First-principles data

[DFT (PBE)] TlI-type ClTl [Cmcm]: low-frequency dielectric constant = 21.2 [lab value: ClTl (Pm-3m): static permittivity = 31.9 (table mostly at 300 K)]
[DFT (PBEsol)] Mg2O3Zn [P-3m1]: low-frequency dielectric constant = 14.5
[DFT (PBEsol)] CaO4Zn3 [P3m1] (remark: doubtful): low-frequency dielectric constant = 9.7
[DFT (PBEsol)] AsGa3O12P2 [C2]: low-frequency dielectric constant = 6.1
[DFT (PBEsol)] Ge3N8Si3 [P-6], +0.5% [0001] uniaxial strain: low-frequency dielectric constant = 9.2
[DFT (PBEsol)] tetragonal perovskite O3PbTi, -0.5% (110) biaxial strain: low-frequency dielectric constant = 81.1 [lab value: unstrained O3PbTi (tetragonal perovskite, P4mm): static permittivity = 200 (298 K)]
[PBE+D3(BJ)] zinc-blende BeSe, -3.6% [111] uniaxial strain, lateral dimensions fixed: low-frequency dielectric constant = 7.5
[DFT (PBEsol)] ZrTiCo2As2 [P-4m2]: low-frequency dielectric constant = 28.7
[DFT (PBEsol)] AlO3Sc [C2/m]: low-frequency dielectric constant = 11.9
[DFT (PBEsol)] Cd3S3SeZn [R3m] (remark: doubtful): low-frequency dielectric constant = 10.4
[DFT (PBE)] SrPbTi2O6 [P4mm], on the lattice of CaPbTi2O6: low-frequency dielectric constant = 33.4 [lab value: unstrained SrPbTi2O6 (alloy, P4mm): static permittivity = 813 (298 K, dielectric measurement at 100 Hz)]
[DFT (PBEsol)] Cs2F6Si [Fm-3m]: low-frequency dielectric constant = 5.4
[DFT-LDA] NaYAsBr [R3m], -1% biaxial strain in the (0001) plane: low-frequency dielectric constant = 14.1
[r²SCAN+D3(BJ)] 6H-SZn: low-frequency dielectric constant = 8.3 [lab value: SZn (phase not stated): static permittivity = 8.32 (298 K, eps11, clamped, at 10 kHz)]
[DFT (PBEsol)] AlCuO6Ti2 [R3], -2.25% (0001) biaxial strain (remark: doubtful): low-frequency dielectric constant = 26.1
[PBE+D3(BJ)] BeBrCl [Pbam]: low-frequency dielectric constant = 3.8
[DFT (PBEsol)] FeRuS4 [P2/m], +1.5% (010) biaxial strain (remark: doubtful): low-frequency dielectric constant = 25.8
[DFT (PBE)] Na2O2Pt [Immm], +1% [001] uniaxial strain: low-frequency dielectric constant = 9.5
[DFT (PBEsol)] Al3GaO8Zn2 [R-3m]: low-frequency dielectric constant = 9.4
[DFT (PBEsol)] Al4As3P [Pmm2] (remark: doubtful): low-frequency dielectric constant = 11.3
[PBE+D3(BJ)] 2H-S2Sn [P-3m1], -1.6% (0001) biaxial strain: low-frequency dielectric constant = 14.7 [lab value: unstrained S2Sn (P-3m1): static permittivity = 17.8 (in the basal plane)]
[DFT-LDA] AlSb [F-43m], +3% biaxial strain in the (001) plane (remark: doubtful): low-frequency dielectric constant = 13.8 [lab value: unstrained AlSb (zincblende, F-43m): static permittivity = 11.21 (300 K)]
[DFT (PBEsol)] zinc-blende AlP, under biaxial strain of +3% in the (111) plane, other dimensions fixed: low-frequency dielectric constant = 11.0 [lab value: unstrained AlP (zincblende, F-43m): static permittivity = 9.8 (298 K)]
[DFT (PBE)] F3In [R-3c]: low-frequency dielectric constant = 6.1